Simulation summary

SnSb₂Te₄ (R-3m), Y_Sb center, 25% Y by HSE06 => calculated maximum gap around the Fermi energy 0.566 eV, calculated energy gap between occupied and unoccupied states 0.566 eV
YLaNa₂Se₄ (P2/m), Laᵢ⁰ center, 32-atom cell by N12 (remark: doubtful: the moment doesn't fit the electron count, so bands are partly filled on this k-mesh) => net spin magnetic moment per cell 0.649 Bohr magnetons, maximum local spin moment 0.083 Bohr magnetons
PdCoPt₆Fe₈ (P-1) by r²SCAN => crystallographic density D_x 13.56 g/cm3, average nearest-neighbor distance 2.522 Å, lattice parameter a 4.505 Å, unit-cell parameter b 7.125 Å, c-axis lattice parameter 7.147 Å, mean interatomic distance between cobalt and its 12 nearest neighbouring atoms 2.626 Å
Al3GaS4Se2 (Cm) by PET-OMat-S (machine-learned potential) => V/N 25.3 Å³/atom
PdCo₃(100) surface (I4/mmm), 3.6 Å film by r²SCAN+rVV10 => net spin moment 1.59 Bohr magnetons per atom
Ga₃In₄Te₆Se (P-1), Inᵢ⁰ center, 28-atom cell by r²SCAN+D3(BJ)-ATM => DOS within ~0.4 eV of E_F 0.391 states/eV per atom
La6AlSb2, (10-10) film, about 7 Å thick (on the ordered crystal's own axes), with Nd for the outermost La by GGA-PBEsol => WF 2.90 eV
3C-SiC (F-43m), V substituting for Si, 1 in 27 by r²SCAN => lattice parameter a 4.366 Å, average of the 4 shortest interatomic distances from the doping site 1.961 Å, per-atom volume change ΔV/V_0 0.664 %
Pb6SSeTe4 (P1) by r²SCAN => lattice parameter a 4.521 Å, unit-cell parameter b 9.153 Å, c-axis lattice parameter 10.07 Å
chalcopyrite MgSiP₂ by GAM => calculated maximum gap around the Fermi energy 1.842 eV, calculated energy gap between occupied and unoccupied states 1.842 eV [lab value: band gap 2.34 eV (chalcopyrite, UV-vis-NIR transmittance)]
YZrZn2 (Fm-3m), La substituting for Y, 1 in 8 by HSE06 (remark: doubtful: it includes the strain energy of another functional's geometry) => ΔE_sub 0.67 eV
Al₅In₂P₄As₃ (R3m), Al_As⁰ center (site 3 of 3), 42-atom cell by HSE06 => calculated energy gap between occupied and unoccupied states 0.000 eV
SrZn2Sn2 (P21/m), (100) surface, 9.4 Å film by r²SCAN+rVV10 => surface energy per unit area 0.77 J m⁻²
Pt₅Ti(100) surface (Cmmm), 5.8 Å film by r²SCAN => calculated band gap 0.00 eV
Al₃Ni (Pnma), Ga_Ni center, 1 in 8 by r²SCAN => lattice parameter a 6.530 Å, unit-cell parameter b 7.431 Å, c-axis lattice parameter 4.836 Å, average of the 9 shortest interatomic distances from the doping site 2.622 Å, per-atom volume change ΔV/V_0 2.447 %
Sb6S4Se2Te3 (Cm), sheet, 1 layer by GW (G₀W₀@r²SCAN) => calculated lowest direct bandgap 1.396 eV
Fe₃Si (P4/mmm) by PBEsol+DMFT => maximum PM-phase persistent d-shell moment 2.180 Bohr magnetons, maximum instantaneous local moment of a d shell 2.499 Bohr magnetons
Li₃SbO₄ (P2/c) by r²SCAN => heat of formation -2.10 eV/atom
AlIn₃Sc₂N₆ (Cm), Al_Sc⁰ center (site 1 of 2), 24-atom cell by GGA-PBEsol => calculated maximum gap around the Fermi energy 1.274 eV, calculated energy gap between occupied and unoccupied states 1.274 eV
Rh4Cu2Ag3 (Immm) by GGA-PBEsol => DOS within ~0.4 eV of E_F 1.188 states/eV per atom, E_mix (ref. Rh₄Cu₅ and Rh₄Ag₅, both I4/mmm) 34.86 meV per atom
NiCoAs(10-10) surface (P-62m), 5.2 Å film by r²SCAN => DOS within ~0.2 eV of E_F 0.932 states/eV per atom
GaIn₅P₆ (P3m1), Ga_P⁰ center (site 1 of 6), 36-atom cell by r²SCAN => average displacement of first-nearest-neighbor atoms away from the defect site 0.052 Å, max. displacement of host atoms 0.128 Å
MoTaN (P4/nmm), Li_Mo center, 12.5% Li by r²SCAN => DOS within ~0.4 eV of E_F 0.332 states/eV per atom
NbRhNi2 (Pmmn) by MACE-MPA-0 (machine-learned potential) => heat of formation -0.37 eV/atom
CdO (Pm-3n), (111) surface, 7.2 Å film by GGA-PBEsol => calculated lowest direct bandgap 1.209 eV [lab value: CdO (Fm-3m): smallest direct gap 2.22 eV (polycrystal, optical, degenerate n-type, annealed at 800 C, Burstein shifted, photocurrent spectroscopy)]
Hf2Pt9Pd (P4/mmm) by r²SCAN-L (remark: doubtful) => DOS within ~0.4 eV of E_F 0.813 states/eV per atom
double perovskite PtCoLa₂O₆ by GGA-PBEsol => θ_D from elastic constants 327.8 K
RhRuLaAs₂ (I-4m2), V_Rh⁰ center, 25-atom cell by r²SCAN => DOS within ~0.4 eV of E_F 0.514 states/eV per atom
NbZr₃C₂N₂(11-20) surface (P-6m2), 6.3 Å film by HISS => WF 3.58 eV
In₄Rh₃La (Im-3m) by SevenNet-l3i5 (machine-learned potential) => V/N 20.2 Å³/atom
V4AlC2P (P-6m2) by GGA-PBEsol => V/N 11.2 Å³/atom
AlCuTi (P-6m2) by vdW-DF-C09 (remark: doubtful: it includes the strain energy of another functional's geometry) => heat of formation -0.28 eV/atom